vdW-DF-C09 predicts that Br₄Cl₂Rb₂Te [#87] has a cell volume per atom of 31.6 Å^3/atom.

WC predicts that the V-Al compound VAl [#63] has a mean density of states in a window of roughly ±0.2 eV centred on EF of 0.667 states/eV per atom and an average electron speed at the Fermi level of 2.846 10⁵ m/s.

GGA-PBEsol predicts that CaF2-type nickel disilicide (+1% uniaxial strain along [110]) has a ρ(300 K) of 10.9 micro-ohm cm. In the lab, unstrained NiSi2 (Fm-3m) shows a resistivity of 50 μΩ cm.

GGA-PBEsol gives InBiSe₂ (indium bismuth selenide) [#160] a lowest optical-branch frequency at the BZ center (negative for an imaginary mode) of 51.46 1/cm.

LDA gives GaAlB3N5 [R3m] (+1.5% biaxial strain in the (0001) plane) an E(ε) − E(0) of 7.014 meV/atom and a mean in-plane stress (negative in compression) of 9.423 GPa.

r²SCAN gives Mg3Ir2Ag [P4/mmm] a cell volume per atom of 15.7 Å^3/atom.

PBEsol+DMFT predicts that the Mo-Rh-Ir compound Mo₂RhIr [#47] has a largest long-lived d-shell local moment in the paramagnetic state of 0.096 μ_B, a max. d-shell μ_inst of 1.763 μ_B and an effective mass enhancement of 1.105.

r²SCAN gives Hf5Cd [P4/mmm] (+2% uniaxial strain along [100]) a lattice constant c of 13.01 angstrom, a crystallographic density Dx of 12.54 g/cm3, an average nearest-neighbor distance of 3.118 angstrom, a shortest Hf–neighbor distance in the first coordination shell of 3.108 angstrom, a maximum first-shell Hf–neighbour separation r_max of 3.224 angstrom and a mean lateral strain ε_lat of -0.624 %.

GGA-PBEsol gives Al3PAsSb [Imm2] a polycrystalline longitudinal sound velocity of 5.754 km s⁻¹, a transverse acoustic velocity vT in polycrystalline form of 3.209 km s⁻¹ and a Debye temperature ΘD from the average sound velocity of 369.3 K.

mBEEF predicts that LaNaSSe [#12] has a heat of formation of -2.02 eV/atom.

SCAN+rVV10 predicts that In₂Te (indium telluride) [#166] (at 8 GPa) has a mean density of states in a window of roughly ±0.2 eV centred on EF of 0.311 states/eV per atom.

GGA-PBEsol gives CHfNNb [#123] an elastic modulus C13 of 118.5 GPa, an elastic modulus C33 of 607.6 GPa, an elastic modulus C44 of 150.2 GPa, a Poisson's ratio (Hill) of 0.236, a polycrystalline longitudinal sound velocity of 7.120 km s⁻¹ and a transverse acoustic velocity vT in polycrystalline form of 4.183 km s⁻¹.

HISS gives HfZrTi2Ni4Ge4 [Pm] (remark: doubtful) an electron effective mass of 0.52 m_0.

r²SCAN+SOC gives ZrAuZn4 [P6/mmm] a mean density of states in a window of roughly ±0.2 eV centred on EF of 0.384 states/eV per atom.

optB88-vdW predicts that PdAu2Sn4 [R-3m] (+3% uniaxial strain along [0001]) has a mean density of states in a window of roughly ±0.2 eV centred on EF of 0.441 states/eV per atom, an E(ε) − E(0) of 1.865 meV/atom and a uniaxial tensile stress (negative in compression) of 0.895 GPa.

GGA-PBEsol predicts that wurtzite gallium(III) phosphide [#186] (-2.25% biaxial strain in the (11-20) plane) has a cell volume per atom of 19.4 Å^3/atom. Measurements on unstrained GaP (F-43m) find a volume of 20.24 Å³/atom (diffraction).

r²SCAN+D3(BJ) gives Al6WO12 [R-3] (remark: doubtful) an electron effective mass of 6.55 m_0.

PBEsol+D3(BJ) predicts that Ge₂SiSn₃ [#156] has a mean density of states in a window of roughly ±0.2 eV centred on EF of 0.020 states/eV per atom.

HSE gives IrSi2 [Pnnm] a mean density of states in a window of roughly ±0.4 eV centred on EF of 0.237 states/eV per atom and a Γ-point frequency of the computational cell's topmost phonon branch of 482.3 1/cm.

r²SCAN predicts that AgIn3As2Te2 [P-4m2] (remark: without LO-TO splitting) has an ω_max(Γ) of 210 1/cm.

PET-OMat-S (machine-learned potential) predicts that InGa3N3Sb [Pm] has a compression modulus of 50 GPa.

rVV10 predicts that BiMoSb [#139] (at 1 GPa) has a cell volume per atom of 25.9 Å^3/atom.

HSE gives Pb₅ZnSe₆ (lead zinc selenide) [#12] a computed lowest direct band-gap energy E_dir of 1.373 eV.

LDA gives ordered In₀.₂₅Ga₀.₇₅P [#156] (-3.6% biaxial strain in the (10-10) plane, other dimensions held) an E(ε) − E(0) of 39.43 meV/atom and a mean in-plane stress (negative in compression) of -8.840 GPa.